First-principles data

According to r2SCAN, ScGe2 in I41/amd has an electron-phonon interaction constant λ_el-ph of 0.53, a share of the total EPC constant due to the three lowest-frequency phonon branches of 12 %, a superconducting transition temperature of 1.7 K, a T_c^aniso of 1.8 K, a McMillan T_c of 1.9 K and a superconducting transition temperature from the Allen–Dynes formula of 2.0 K. Experiment gives ScGe2 (Cmcm) a superconducting temperature of 1.3 K.
According to r²SCAN with spin–orbit coupling, hole carriers in Al3GaN4 in P-43m has a maximum power factor per unit relaxation time (PF/τ) at room temperature of 43 ×10¹⁰ W/(m K² s), a maximum power factor per unit relaxation time (PF/τ) at 600 K of 92 ×10¹⁰ W/(m K² s) and a maximum power factor per unit relaxation time (PF/τ) at 900 K of 130 ×10¹⁰ W/(m K² s).
According to PBEsol with spin–orbit coupling, MgIr2 in P63/mmc has a free-carrier plasma frequency of 3.6 eV, a ⟨v_F²⟩^(1/2) of 0.33 ×10⁶ m/s, a density of states at the Fermi level for both spins of 0.71 per eV per atom, an electron-phonon interaction constant λ_el-ph of 0.53, a transport electron-phonon coupling constant of 0.55 and a λ_tr-weighted median phonon energy of 13 meV.
According to r2SCAN, OsPS in P21/c (at 600 K) has a frequency at 50% cumulative lattice thermal conductivity of 90 cm^-1 and a frequency at 90% cumulative lattice thermal conductivity of 166 cm^-1.